First-principles data

1. geikielite (MgTiO3) [R-3], (11-20) surface, 5.1 Å film: DFT-r2SCAN theoretical smallest valence-to-conduction band gap at the same k-point 3.572 eV [observed: bulk MgTiO3 (geikielite, R-3): band gap 3.7 eV]
2. FeOCl-type zirconium nitride iodide, isolated sheet, 2-layer stack: DFT (LDA) theoretical smallest valence-to-conduction band gap at the same k-point 1.211 eV
3. InGaAl2N4 (1 0 0) surface [#82], 6.9 Å thick film: DFT-PBE theoretical smallest valence-to-conduction band gap at the same k-point 0.493 eV
4. galena (lead sulphide), (0 0 1)-oriented surface, 6.0 Å thick film: DFT-PBE theoretical smallest valence-to-conduction band gap at the same k-point 1.743 eV [observed: bulk PbS (rocksalt, Fm-3m): smallest direct gap 0.41 eV (300 K, direct)]
5. tetragonal AGS: PBE0@PBE theoretical smallest valence-to-conduction band gap at the same k-point 2.941 eV [observed: band gap 2.55 eV (chalcopyrite)]
6. alpha-quartz SiO2 [P3221], (0001) surface, 10.9 Å film: PBE0@PBE theoretical smallest valence-to-conduction band gap at the same k-point 6.608 eV [observed: bulk SiO2 (P42/mnm): optical gap 8.75 eV (single crystal, 290 K, optical absorption threshold)]
7. beryllium dichloride (BeCl2) [#164], isolated sheet, 3-layer stack: LDA (VWN) theoretical smallest valence-to-conduction band gap at the same k-point 6.075 eV
8. MgZn3O4 [Cm]: HSE06@PBE theoretical smallest valence-to-conduction band gap at the same k-point 3.129 eV [observed: Mg0.25Zn0.75O (alloy, wurtzite, P63mc): band gap 3.8 eV (film, 300 K, optical absorption)]
9. WZ indium(III) phosphide (10-10) surface, 14.4 Å thick film: DFT-PBE theoretical smallest valence-to-conduction band gap at the same k-point 0.828 eV [observed: InP (P63mc): band gap 1.42 eV (nanostructure, 300 K, photoluminescence)]
10. rutile germanium oxide (1 0 1) surface [#136], 7.2 Å thick film: DFT (LDA) theoretical smallest valence-to-conduction band gap at the same k-point 1.187 eV [observed: bulk GeO2 (rutile, P42/mnm): band gap 4.68 eV (10 K, optical absorption)]
11. MgZn2O3 [#156]: HSE06@PBE theoretical smallest valence-to-conduction band gap at the same k-point 3.159 eV [observed: MgZn2O3 (alloy, P63mc): band gap 3.99 eV (film, optical transmission)]
12. Sc2Ge2S5 [P-3m1]: DFT-HSE06 theoretical smallest valence-to-conduction band gap at the same k-point 1.370 eV
13. titania (TiO2) [#62]: DFT-HSE06 theoretical smallest valence-to-conduction band gap at the same k-point 4.982 eV [observed: TiO2 (anatase, I41/amd): smallest direct gap 3.5 eV]
14. tetradymite Bi2Te2S, isolated sheet, 2-layer stack: HSEsol theoretical smallest valence-to-conduction band gap at the same k-point 1.049 eV [observed: bulk Bi2Te2S (R-3m): band gap 0.22 eV (polycrystal, from the Seebeck coefficient against temperature)]
15. CdHgZn2S4 [#8]: DFT-PBEsol theoretical smallest valence-to-conduction band gap at the same k-point 0.841 eV
16. HfSSe [R3m], sheet, 2 layers: PBE0@PBE theoretical smallest valence-to-conduction band gap at the same k-point 2.613 eV